formula; space group; case; theory; remark; result; experimental value
Sc₃AsS₂; P3̄m1; -; DFT (r2SCAN); -; "N(E) within ~0.2 eV of E_F 0.450 states/eV per atom; polarization-averaged intraband plasma energy 4.931 eV; in-plane Drude plasma frequency 5.134 eV; unscreened plasma frequency along c 4.498 eV; ρ_0λ averaged over transport directions 13.22 10⁻¹⁶ Ω m²; ρλ figure of merit for basal-plane transport 12.10 10⁻¹⁶ Ω m²"; -
MgC₂; P4₂/mnm; -; B1WC; -; computed lowest direct band-gap energy E_dir 3.929 eV; -
Ge₂Sn₃Si₂C; Amm2; -; PET-MAD-S 1.6 (machine-learned potential); -; formation enthalpy 0.51 eV/atom; -
Zr3S4Se2; Cm; -; rVV10; -; average volume per atom 24.1 Å³/atom; -
Mo₂NbHfC₄; Pmm2; -; DFT (r2SCAN); -; formation enthalpy -0.42 eV/atom; -
ordered In₀.₇₅Al₀.₂₅As₀.₅Sb₀.₅; Pmm2; -; PET-OMAD-S (machine-learned potential); -; formation enthalpy -0.15 eV/atom; -
ordered Mg₀.₅Zn₀.₂₅Cd₀.₂₅S; I4̄; -; DFT (PBEsol); -; "elastic stiffness constant C13 55.41 GPa; elastic stiffness constant C33 79.31 GPa; elastic stiffness constant C44 30.51 GPa; polycrystalline Poisson's ratio ν (Hill average) 0.351; polycrystalline longitudinal elastic wave velocity v_l 5.229 km/s; polycrystalline transverse sound velocity 2.502 km/s"; -
AlTlS₂; I4̄m2; -; B3PW91; -; computed lowest direct band-gap energy E_dir 3.334 eV; -
ZnCuPdLa; R3m; -3.6% (112̄0) biaxial strain; optB88-vdW; doubtful; E(ε) − E(0) 20.49 meV per atom; -
W₂Ta₂O₁₁; R3̄m; -; r2SCAN+D3(BJ); -; average volume per atom 15.4 Å³/atom; -
Zn₄YMg; Immm; -; hybrid DFT (HSE06); without LO-TO splitting; highest phonon wavenumber at q = 0 (without LO–TO splitting) 223 1/cm; -
Al2TeSeAt2; P-1; -; TASK; doubtful; directionally averaged hole effective mass (harmonic mean) 0.750 m₀; -
ordered In₀.₅Al₀.₅P; I4̄2d; under biaxial strain of +3% in the (001) plane, other dimensions fixed; DFT (PBEsol); -; computed bandgap 1.31 eV; In0.5Al0.5P (alloy, F-43m): smallest direct gap = 2.61 eV (film, 6e+17 carriers per cm³, p-type cladding layer in laser structure, photoreflectance)
ordered AlTe₀.₇₅S₀.₂₅; Cm; -; HSE06+D3(BJ); -; computed bandgap 1.43 eV; -
AuRhNb₆; Pm3̄; -; DFT (PBEsol); -; computed bandgap 0.00 eV; -
TiZr₃N; Pm3̄m; -; DFT-LDA; -; formation enthalpy -0.88 eV/atom; -
orthorhombic AgCNS; Pnnm; -; M05-2X; -; computed bandgap 6.10 eV; AgCNS (C2/c): band gap = 3.4 eV (powder, nanostructure, diffuse reflectance)
TaCrSrBaO₆; F4̄3m; under 2 GPa; hybrid DFT (HSE06); not the ground state; maximum site-projected spin moment 2.570 μ_B; -
gamma′-AlNi₃; Pm3̄m; -; DFT (PBEsol); -; average volume per atom 10.9 Å³/atom; -
In₃Mg; Fmmm; -; DFT (PBEsol); -; "N(E) within ~0.4 eV of E_F 0.409 states/eV per atom; highest phonon frequency at q = 0 for the cell used in the calculation 170.7 1/cm"; -
ordered Al₀.₅Ga₀.₅Sb₀.₂₅As₀.₇₅; Pmm2; +0.75% (001) biaxial strain; DFT (r2SCAN); -; average volume per atom 24.5 Å³/atom; -
Mg2ZrN2; P-3m1; -; MN15-L; -; N(E) within ~0.2 eV of E_F 0.233 states/eV per atom; -
InHf₂N₂; P2/m; -; rVV10; -; "average distance between In and its 3 nearest neighbours 3.031 Å; average distance between Hf and its 3 nearest neighbours 2.203 Å"; -
Si₃Ge₄; R3̄m; -; DFT (r2SCAN); without LO-TO splitting; highest phonon wavenumber at q = 0 (without LO–TO splitting) 474 1/cm; -